Computed values

We ran DFT-LDA on W3VS8 (space group P-6m2) and found that its magnetic moment is 0.00 μB/atom. When FeK3F6 (space group Fm-3m) is calculated with r2SCAN meta-GGA, the magnetic moment is 0.50 μB/atom. When SnMn3As4O16 (space group Pm) is calculated with r2SCAN meta-GGA, the magnetic moment is 0.54 μB/atom. When PtPd2Fe (space group Fmmm) (AFM stacking of FM (010) layers) is calculated with r2SCAN meta-GGA, the magnetic moment is 0.00 μB/atom. When a two-dimensional crystal of H2MnO2 (in-plane strain: +1%, biaxial) is calculated with PBE+D2, the magnetic moment is 1.00 μB/atom. We ran SCAN on Fe6ZrGe6 (space group P6/mmm) and found that its magnetic moment is 1.10 μB/atom. We ran DFT (PBEsol) on siderite (iron(II) carbonate) (space group R-3c) (under biaxial strain of -2% in the (11-20) plane) and found that its magnetic moment is 0.80 μB/atom. We ran DFT-LDA on FeCrSiGe (space group P21) and found that its magnetic moment is 0.39 μB/atom. When Co3Ni5B4 (space group Amm2) (at 2 GPa) is calculated with DFT (PBE), the magnetic moment is 0.15 μB/atom. When Ru2CaPbO6 (space group I-42m) is calculated with DFT-LDA, the magnetic moment is 0.21 μB/atom. We ran DFT (PBEsol) on Tl3CeF6 (space group Fm-3m) (at 1.5 GPa) and found that its magnetic moment is 0.08 μB/atom. We ran PW91 on PdNi3 (space group Cmmm) (-1% uniaxial strain along [001]) and found that its magnetic moment is 0.59 μB/atom. When unstrained Ni0.75Pd0.25 (alloy, Fm-3m) is measured, the saturation moment per atom is 0.59 μB. When bcc elemental iron is calculated with r2SCAN meta-GGA, the magnetic moment is 2.65 μB/atom. Experimentally, Fe (Im-3m) has a saturation moment per atom of 2.2 μB (bulk). We ran r2SCAN meta-GGA on Na3Cr6O13 (space group C2/m) and found that its magnetic moment is 0.59 μB/atom. When CoCu (space group P3m1) is calculated with DFT (PBE), the magnetic moment is 0.80 μB/atom. When Co2InCu (space group Cm) (on the lattice of Co2AgCu) is calculated with DFT (PBEsol), the magnetic moment is 0.61 μB/atom. We ran DFT (PBEsol) on NiMnBr4 (space group P4/nbm) and found that its magnetic moment is 0.50 μB/atom. We ran DFT-LDA on Co3RhFe4 (space group P4/mmm) (under biaxial strain of -2.4% in the (001) plane) and found that its magnetic moment is 2.09 μB/atom. When ZnMnSe2 (space group C2/m) (under biaxial strain of +2% in the (001) plane) is calculated with DFT (PBEsol), the magnetic moment is 0.00 μB/atom. When Mn20Mg3B6 (space group Fm-3m) is calculated with DFT (PBE), the magnetic moment is 0.74 μB/atom. When CrCoO3 (space group R32) is calculated with DFT (PBE), the magnetic moment is 0.00 μB/atom. We ran SCAN on FeCuOTe (space group P4/nmm) and found that its magnetic moment is 1.06 μB/atom. When HFeSe2 (space group Cmcm) is calculated with AM05, the magnetic moment is 0.16 μB/atom. When PbCdIrFe (space group P4mm) is calculated with DFT (PBEsol), the magnetic moment is 0.64 μB/atom. We ran BLYP on Heusler SnMnNi2 (space group Fm-3m) and found that its magnetic moment is 0.98 μB/atom. Measurements on it find a saturation moment per atom of 1 μB (L2_1 Heusler, 3 K, SQUID M(H) extrapolated from 7 T). When cubic MnZrF6 (space group Fm-3m) is calculated with DFT (PBEsol), the magnetic moment is 0.62 μB/atom. When 4H-SrMnO3 (space group P63/mmc) is calculated with DFT (PBEsol) (remark: not the ground state), the magnetic moment is 0.60 μB/atom. We ran DFT (PBE) on Ni2CoPt (space group R3m) (lattice fixed to that of PtPdNi2) and found that its magnetic moment is 0.85 μB/atom. We ran DFT (PBE) on Ni8PtFe3 (space group Pmmm) and found that its magnetic moment is 1.16 μB/atom. When CuNi (space group C2/m) is calculated with DFT (PBE), the magnetic moment is 0.09 μB/atom. We ran rev-vdW-DF2 on spinel Ni3O4 (at p = 8 GPa) and found that its magnetic moment is 0.00 μB/atom. When NiWO4 (nickel tungsten oxide) (space group Cmmm) (FM) is calculated with rev-vdW-DF2, the magnetic moment is 0.25 μB/atom.